Simulation summary

Compound, Space group, Case, Theory, Formation energy from the elements [eV/atom], measured
Fe2 Li1 N3 Sr2, "C2/c, monoclinic", -, r2SCAN, -0.70, -
chalcopyrite CdGeP2, I-42d, -, r2SCANh, -0.18, formation enthalpy -97.2 kJ/mol
Ca1 S2 Tl2, "P-3m1, trigonal", -, r2SCAN, -1.24, -
Gd2TiPt5Se, I4/mmm, -, r2SCAN, -1.25, -
Hg, "P63/mmc, hexagonal", -, r2SCAN, 0.00, -
Ba4 K2 O9 Si2, "I4/m, tetragonal", -, r2SCAN, -2.88, -
Ir1 Nb1 Os2, "Cmcm, orthorhombic", -, r2SCAN, -0.31, -
Ge1 U2, "Pnma, orthorhombic", -, r2SCAN, -0.33, -
Cu1 Nb1 Ti1, "P4/nmm, tetragonal", -, r2SCAN, -0.07, -
Br1 H1 Mg1 O1, "P63mc, hexagonal", -, PBE, -1.61, -
C1 N3 Sc1 Ta2 Ti1, "P3m1, trigonal", -, r2SCAN, -1.57, -
K1 La1 Sr2 Te4, "P21/m, monoclinic", -, r2SCAN+rVV10, -1.84, -
Li3BN2, P21/c, -, r2SCAN, -0.96, Li3BN2 (P42/mnm): formation enthalpy -534.5 kJ/mol (high-temperature oxide melt drop solution calorimetry)
CdFeO3, Pnma, -, r2SCAN, -1.34, -
Cs1 Sn2 Te6 Tl1, "P1, triclinic", -, r2SCAN, -0.40, -
I4 Tl1 Y1, "P2/c, monoclinic", -, r2SCAN, -1.34, -
B1 Li1 O3 Sr1, "C2/m, monoclinic", -, HSE06, -2.68, -
Ca1 N4 P2, "Ama2, orthorhombic", -, r2SCAN, -1.04, -
Co4 Mn1 Si2 Ti1, "R-3m, rhombohedral", -, r2SCAN, -0.58, -
orthorhombic NaMnO2, -, -, PBE, -1.72, -
La2 Ni1 Pd1, "Amm2, orthorhombic", non-spin-polarized, r2SCAN, -0.54, -
Ac1 Mg4 P3 Te1, "P3m1, trigonal", -, r2SCANh, -1.08, -
Cs2BaSrCl6, P21/c, no spin, r2SCAN, -2.63, -
Ba1 Cr1 P1, "P4/nmm, tetragonal", -, r2SCAN+rVV10, -0.81, -